When trigonal Al3 Cu1 Ni1 in No. 156 is calculated with PBE, the unit-cell parameter a is 4.104 Å, the c lattice constant is 4.932 Å, the density ρ is 4.690 g/cc, the mean nearest-neighbour (NN) spacing is 2.446 Å and the min. internuclear distance is 2.429 Å.
When trigonal Al1 Ga1 In1 Sb3 in No. 156 is calculated with PET-OMat-S (machine-learned potential), the incompressibility is 42 GPa.
We ran HSE06@PBE on orthorhombic Al1 As1 In2 P2 in No. 44 and found that its calculated direct band gap is 1.529 eV.
Measurements on WP2 (Cmc21) find a = 3.164, c = 4.98 Å (orthorhombic Cmc2_1, powder X-ray diffraction, on the paper's own axes) and a density of 9.17 g/cm³ (MoP2 type). When orthorhombic WP2 is calculated with PBE, the unit-cell parameter a is 3.188 Å, the cell length b is 11.22 Å, the c lattice constant is 5.008 Å, the density ρ is 9.112 g/cc, the mean nearest-neighbour (NN) spacing is 2.282 Å and the min. internuclear distance is 2.175 Å.
When fluorite-type CoSi2 in Fm-3m is calculated with r2SCAN, the density of states N(E) averaged over approximately E_F ± 0.4 eV is 0.338 states/eV per atom.
We ran LAK on the monoclinic Al6 As2 P3 Sb1(100) surface in No. 5 (18.0 Å thick film) and found that its calculated band gap is 1.3 eV.
When a (001)-cut slab of Al1 Au2 (thickness ≈ 9 Å, In substituted for the outermost Au) is calculated with PBEsol, the calculated band gap is 0.0 eV.
When a neutral N vacancy (site 2 of 5) in monoclinic Ga1 In2 N5 Sc2 in No. 8 (30-atom simulation cell, with respect to the elemental phases) is calculated with PBE (remark: doubtful: it includes the strain energy of another functional's geometry), the formation energy is 2.2 eV.
When the (110) surface of thorite (ThSiO4) (10.1 Å thick film) is calculated with r2SCAN, the electron affinity χ is 2.5 eV.
When Ti replacing Zr in trigonal C3 Ta2 Zr1 in No. 164 (1 of 4 replaced) is calculated with vdW-DF-cx, the density of states N(E) averaged over approximately E_F ± 0.4 eV is 0.311 states/eV per atom.
We ran HSE06 on a neutral Cd vacancy (site 4 of 4) in monoclinic Cd2 Se2 Te1 Zn1 in No. 8 (supercell of 36 atoms) (remark: doubtful) and found that its cell spin magnetic moment is 2 μB.
We ran LDA on the orthorhombic B4 Fe2 Mo1(001) surface in No. 71 (12.5 Å thick film) and found that its work function Φ is 4.8 eV.
We ran PBEsol on the orthorhombic C4 Mg3 Ru1(100) surface in No. 71 (8.5 Å thick film) and found that its surface formation energy is 1.4 J m⁻².
When the rhombohedral C2 Si1 Zr1(11-20) surface in No. 160 (9.9 Å thick film) is calculated with PBEsol, the mean nearest-neighbour (NN) spacing is 1.934 Å, the separation of the film's two opposite outermost atomic planes is 8.649 Å and the min. internuclear distance is 1.820 Å.
We ran LDA on a nanosheet of 1T-TiSe2 (number of layers: 1) (remark: doubtful: it includes the strain energy of another functional's geometry) and found that its E_form is -1.1 eV per atom.
When the (11-20) surface of Cd2SSe in P3m1 (6.4 Å film) is calculated with revPBE+D3(BJ), the electron affinity χ is 3.9 eV.
When GeS (orthorhombic (GeS-type, Pnma)) is measured, the ionisation energy is 5.7 eV (photoemission). When a nanosheet of orthorhombic GeS in No. 62 (thickness of 4 layers) is calculated with PBE, the IP is 4.7 eV.
When the rhombohedral Al1 As1 In1 P1(11-20) surface in No. 160 (16.3 Å thick film) is calculated with HSE06@PBE, the electron affinity χ is 3.8 eV.
When a neutral Nb vacancy in orthorhombic Mo1 Nb2 Si8 Ti1 in No. 21 (supercell of 24 atoms) is calculated with MS2, the density of states N(E) averaged over approximately E_F ± 0.4 eV is 0.332 states/eV per atom.
When the FeB-type TiSi(001) surface in No. 62 (9.9 Å thick film) is calculated with r2SCAN, the surface formation energy is 2.6 J m⁻².
When cubic Li8 O1 S3 in No. 221 is calculated with r2SCAN, the max. Γ phonon freq. (computed cell) is 583.1 cm-1.
We ran PBE on Pb replacing Sb in orthorhombic Ni1 Sb2 in No. 58 (1 of 16 replaced) and found that its unit-cell parameter a is 5.229 Å, its cell length b is 6.418 Å, its c lattice constant is 3.887 Å, its average nearest-neighbor distance at the 4-coordinate dopant site is 2.779 Å and its relative variation of the volume per atom is 0.675 %.
When the (11-20) surface of HfTiTaN3 in P3m1 (9.2 Å film) is calculated with r2SCAN (remark: doubtful: it includes the strain energy of another functional's geometry), the surface formation energy is 2.6 J m⁻².
When rhombohedral Bi1 Fe1 O6 Sb1 Sc1 in No. 146 is calculated with SevenNet-0 (machine-learned potential), the average volume per atom is 14 Å³ per atom.